Calculated properties

| Compound | Symmetry | Case | Functional | Result | experimental value |
|---|---|---|---|---|---|
| ThCo2Ga3 | P6/mmm | double counting: fixed, kelvin: 600, wavelength: 633 | r2SCAN+DMFT at 600 K with a fixed double counting | energy gap of the paramagnetic phase in the DMFT optical-response calculation 0.0 eV; reflectivity at 633 nm (DMFT) 53 %; DMFT-calculated linear absorption coefficient for 633 nm light 61.3 per μm; ratio of DMFT to DFT optical spectral weight up to 0.5 eV 92 %; solar absorptivity of the planar metal surface from dynamical mean-field theory 43 %; T_vis of a 10 nm metal film from DMFT 27 % | - |
| Co2MnAl | Fm-3m | double counting: fixed, bands: r2scan, kelvin: 600, wavelength: 5000 | r2SCAN+DMFT at 600 K with a fixed double counting | energy gap of the paramagnetic phase in the DMFT optical-response calculation 0.0 eV; reflectivity at 5000 nm (DMFT) 79 %; DMFT-calculated linear absorption coefficient for 5000 nm light 20.7 per μm; ratio of DMFT to DFT optical spectral weight up to 0.5 eV 41 %; DMFT solar absorptance of a flat surface 39 %; T_vis of a 10 nm metal film from DMFT 18 % | - |
| Co2ZrO6 | P-31m | double counting: following, bands: pbesol, kelvin: 600, wavelength: 5000 | PBEsol+DMFT at 600 K with no U on the anions | energy gap of the paramagnetic phase in the DMFT optical-response calculation 0.0 eV; reflectivity at 5000 nm (DMFT) 78 %; DMFT-calculated linear absorption coefficient for 5000 nm light 17.8 per μm; ratio of DMFT to DFT optical spectral weight up to 0.5 eV 90 %; DMFT solar absorptance of a flat surface 66.7 %; T_vis of a 10 nm metal film from DMFT 48 % | - |
| MgCo4Zn | F-43m | double counting: fixed, bands: r2scan, kelvin: 600, wavelength: 5000 | r2SCAN+DMFT at 600 K with a fixed double counting | energy gap of the paramagnetic phase in the DMFT optical-response calculation 0.0 eV; reflectivity at 5000 nm (DMFT) 87 %; DMFT-calculated linear absorption coefficient for 5000 nm light 35.2 per μm; ratio of DMFT to DFT optical spectral weight up to 0.5 eV 102 %; DMFT solar absorptance of a flat surface 34.9 %; T_vis of a 10 nm metal film from DMFT 24 % | - |
| Ti4CN3 | I4/mmm | double counting: following, bands: r2scan, kelvin: 600, wavelength: 633 | r2SCAN+DMFT at 600 K with no U on the anions | energy gap of the paramagnetic phase in the DMFT optical-response calculation 0.0 eV; reflectivity at 633 nm (DMFT) 50 %; DMFT-calculated linear absorption coefficient for 633 nm light 39.6 per μm; ratio of DMFT to DFT optical spectral weight up to 0.5 eV 94 %; solar absorptivity of the planar metal surface from dynamical mean-field theory 39 %; DMFT luminous transmittance of a 10 nm thick film 64.6 % | - |
| LiFe2 | Fd-3m | double counting: fixed, bands: r2scan, kelvin: 600, wavelength: 5000 | r2SCAN+DMFT at 600 K with a fixed double counting | energy gap of the paramagnetic phase in the DMFT optical-response calculation 0.0 eV; reflectivity at 5000 nm (DMFT) 87 %; DMFT-calculated linear absorption coefficient for 5000 nm light 36.0 per μm; ratio of DMFT to DFT optical spectral weight up to 0.5 eV 81 %; DMFT solar absorptance of a flat surface 29.8 %; T_vis of a 10 nm metal film from DMFT 26 % | - |
| Mn3Co4Ge | Im-3m | double counting: fixed, bands: r2scan, kelvin: 600, wavelength: 5000 | r2SCAN+DMFT at 600 K with a fixed double counting | energy gap of the paramagnetic phase in the DMFT optical-response calculation 0.0 eV; reflectivity at 5000 nm (DMFT) 81 %; DMFT-calculated linear absorption coefficient for 5000 nm light 23.6 per μm; ratio of DMFT to DFT optical spectral weight up to 0.5 eV 39 %; DMFT solar absorptance of a flat surface 36.8 %; T_vis of a 10 nm metal film from DMFT 19 % | - |
| spinel ZnFe2O4 | Fd-3m | u: 4.0, double counting: following, bands: pbesol, kelvin: 600, wavelength: 633 | PBEsol+DMFT at 600 K with U = 4 eV and no U on the anions | energy gap of the paramagnetic phase in the DMFT optical-response calculation 1.8 eV; reflectivity at 633 nm (DMFT) 17 %; DMFT-calculated linear absorption coefficient for 633 nm light 1.9 per μm; photon energy at which an insulator's DMFT absorption coefficient reaches 5 μm⁻¹ 2.2 eV; fraction of incident solar energy absorbed by the 200 nm insulating layer in DMFT 30 % | ZnFe2O4 (Fd-3m): optical gap 1.91 eV |
| Mn3Pt5 | Cmmm | u: 8.0, j: 1.3, double counting: fixed, bands: r2scan, kelvin: 600, wavelength: 5000 | r2SCAN+DMFT at 600 K with U = 8 eV, J = 1.3 eV and a fixed double counting | energy gap of the paramagnetic phase in the DMFT optical-response calculation 0.0 eV; reflectivity at 5000 nm (DMFT) 90 %; DMFT-calculated linear absorption coefficient for 5000 nm light 41.4 per μm; ratio of DMFT to DFT optical spectral weight up to 0.5 eV 59 %; solar absorptivity of the planar metal surface from dynamical mean-field theory 35 %; T_vis of a 10 nm metal film from DMFT 16 % | - |
| Ni | Fm-3m | double counting: fixed, kelvin: 600, wavelength: 555 | r2SCAN+DMFT at 600 K with a fixed double counting | energy gap of the paramagnetic phase in the DMFT optical-response calculation 0.0 eV; reflectivity at 555 nm (DMFT) 61 %; DMFT-calculated linear absorption coefficient for 555 nm light 76.3 per μm; ratio of DMFT to DFT optical spectral weight up to 0.5 eV 70 %; solar absorptivity of the planar metal surface from dynamical mean-field theory 31 %; T_vis of a 10 nm metal film from DMFT 29 % | Ni (Fm-3m): band gap 0 eV (a metal, no gap) |
| Fe4Ni5 | I4/mmm | j: 0.1, double counting: fixed, bands: r2scan, kelvin: 600, wavelength: 5000 | r2SCAN+DMFT at 600 K with J = 0.1 eV and a fixed double counting | energy gap of the paramagnetic phase in the DMFT optical-response calculation 0.0 eV; reflectivity at 5000 nm (DMFT) 90 %; DMFT-calculated linear absorption coefficient for 5000 nm light 45.8 per μm; ratio of DMFT to DFT optical spectral weight up to 0.5 eV 85 %; solar absorptivity of the planar metal surface from dynamical mean-field theory 25.7 %; T_vis of a 10 nm metal film from DMFT 24 % | - |
| ZrNbN2 | P4/mmm | double counting: following, kelvin: 600, wavelength: 450 | r2SCAN+DMFT at 600 K with no U on the anions | energy gap of the paramagnetic phase in the DMFT optical-response calculation 0.0 eV; reflectivity at 450 nm (DMFT) 64 %; DMFT-calculated linear absorption coefficient for 450 nm light 65.9 per μm; ratio of DMFT to DFT optical spectral weight up to 0.5 eV 93 %; solar absorptivity of the planar metal surface from dynamical mean-field theory 17 %; T_vis of a 10 nm metal film from DMFT 48 % | - |
| MnAu | P4/mmm | double counting: fixed, kelvin: 600, wavelength: 633 | r2SCAN+DMFT at 600 K with a fixed double counting | energy gap of the paramagnetic phase in the DMFT optical-response calculation 0.0 eV; reflectivity at 633 nm (DMFT) 66 %; DMFT-calculated linear absorption coefficient for 633 nm light 84.2 per μm; ratio of DMFT to DFT optical spectral weight up to 0.5 eV 67 %; solar absorptivity of the planar metal surface from dynamical mean-field theory 35 %; T_vis of a 10 nm metal film from DMFT 23 % | MnAu (phase not stated): band gap 0 eV (metallic, no gap) |